Computed values

Compound, Symmetry, System, Theory, Remark, Result, experiment
rhombohedral HfW2N3, R32, -, GGA-PBEsol, -, atomic volume 10.5 A^3/atom, -
Sc3AgIr2, P-3m1, -, PET-OMAD-S (machine-learned potential), -, "speed of sound (shear waves, polycrystal) 2.111 km/s; Debye characteristic temperature from elastic data 274.7 K", -
rhombohedral SrCdSn2O6, R3, -, MACE-MPA-0 (machine-learned potential), -, enthalpy of formation -1.94 eV/atom, -
SrZrV2O8, P-3m1, -, HSE, -, mass per unit volume 3.604 g/cm3; ⟨dNN⟩ 1.795 Å; cell parameter a 5.607 Å; c lattice constant 6.917 Å; average distance from the Zr site to its 6 nearest neighbors 2.075 Å, -
CsRbNa2TiTe4, P2, -, r²SCAN, -, orientationally averaged effective hole mass (harmonic average) 0.956 m_0; highest zone-center phonon frequency of the computed cell 287.7 cm^-1; ΔE_mix vs. C222 Cs2Na2TiTe4 and C222 Rb2Na2TiTe4 -1.356 meV/atom, -
AlBrI2, P-1, -, BEEF-vdW, -, enthalpy of formation -1.04 eV/atom, -
orthorhombic Si4GeSn3, Cmm2, "(001) biaxial strain, ε = +4.5%", HSE, doubtful, computed min. direct gap 0.248 eV, -
zincblende GaSb, -, sheared by +2.25% between the [110] and [001] axes, PET-OMat-S (machine-learned potential), -, strain energy per atom 1.838 meV/atom; τ_shear 0.858 GPa, -
monoclinic BaScCuTe3, P2_1/m, -, rVV10, doubtful: the gap is so narrow that the bands may be crossed or inverted, computed E_gap 0.10 eV, -
AlNbO4, I-4m2, -, r²SCAN, -, orientationally averaged effective hole mass (harmonic average) 2.852 m_0, -
orthorhombic Sr2OIBr, Ima2, "(100) biaxial strain, ε = +0.75%", vdW-DF-cx, -, atomic volume 29.6 A^3/atom, -
rhombohedral Hf2In2N, R-3m, with the lattice vectors of Ti2In2N, r2SCAN+SOC, -, density of states N(E) averaged over approximately EF ± 0.2 eV 0.342 states/eV per atom, -
orthorhombic Mg3Se2Te, Imm2, -, HSE, -, enthalpy of formation -1.28 eV/atom, -
w-BN, P6_3mc, -, GGA-PBEsol, -, highest zone-center phonon frequency of the computed cell 1118 cm^-1, -
tetragonal Sr2CaMgO4, I-4m2, -, rigid-ion Morse (force field), -, highest zone-center phonon frequency of the computed cell 534.7 cm^-1, -
rhombohedral AgErTe2, R-3m, -, GGA-PBEsol, doubtful, density of states N(E) averaged over approximately EF ± 0.2 eV 1.984 states/eV per atom, -
BaSrMnWO6, F-43m, -, GGA-PBEsol, doubtful: the cell and its end members may not have kept one structure, ΔE_mix vs. Fm-3m Ba2MnWO6 and Fm-3m Sr2MnWO6 12.58 meV/atom, -
monoclinic SnSi2Ge2, Cm, at 1.5 GPa, AK13, -, computed E_gap 1.02 eV, -
tetragonal Cs2NbOF5, I4mm, -, vdW-DF-cx, -, computed E_gap 4.31 eV, -
monoclinic InGa3P2Sb2, C2, -, HSE, -, computed min. direct gap 1.228 eV; orientationally averaged effective hole mass (harmonic average) 0.155 m_0, -
Zr4AgCu, Cmmm, -, r²SCAN, -, computed E_gap 0.00 eV, -
tetragonal B2NP, P-4m2, "biaxially strained by +3% in the (110) plane, cell otherwise fixed", evGW0@r2SCAN, -, computed E_gap 2.12 eV, -
V2TaWGe8, P-1, -, GGA-PBEsol, -, B0 162 GPa, -
cubic Mo3Ni, Pm-3n, -, r²SCAN, -, EPC constant λ 1.178; electron mean free path at 300 K 1.770 nm, -
rhombohedral SnBi2Se2Te2, R3m, "(0001) biaxial strain, ε = -0.8%", GFN1-xTB (tight binding), -, strain energy per atom 0.683 meV/atom; average of the two in-plane principal stresses (tension taken as positive) -0.503 GPa, -
Ta3Nb2, R-3m, -, HISS, -, density of states N(E) averaged over approximately EF ± 0.2 eV 0.951 states/eV per atom, -
CsLiAg2Br4, I222, -, mBEEF, -, electron effective mass m* 0.55 m_0, -
zincblende ZnTe, -, -, r²SCAN, -, atomic volume 28.5 A^3/atom, volume 28.22 Å³/atom (diffraction)
tetragonal HfZrMoRh, P4mm, -, GGA-PBEsol, -, density of states N(E) averaged over approximately EF ± 0.2 eV 0.818 states/eV per atom; average vF 3.350 10⁵ m/s; Hill shear modulus 56.09 GPa; Hill Young's modulus EH 152.4 GPa; second-order elastic constant C11 238.2 GPa; second-order elastic constant C12 180.3 GPa, -
cubic Sc2RuAl, Fm-3m, with the lattice vectors of Sc2RuCo, GGA-PBEsol, -, intrinsic resistivity at 300 K 17.3 μΩ-cm, -
rhombohedral TaNbV2C3, R3m, -, WC, doubtful: it includes the strain energy of another functional's geometry, enthalpy of formation -0.54 eV/atom, -
cubic TiTaMoIr, F-43m, -, PBEsol+DMFT, -, largest long-lived d-shell local moment in the paramagnetic state 0.021 μB; largest unscreened (instantaneous) d-shell local moment 1.667 μB; effective mass enhancement 1.059, -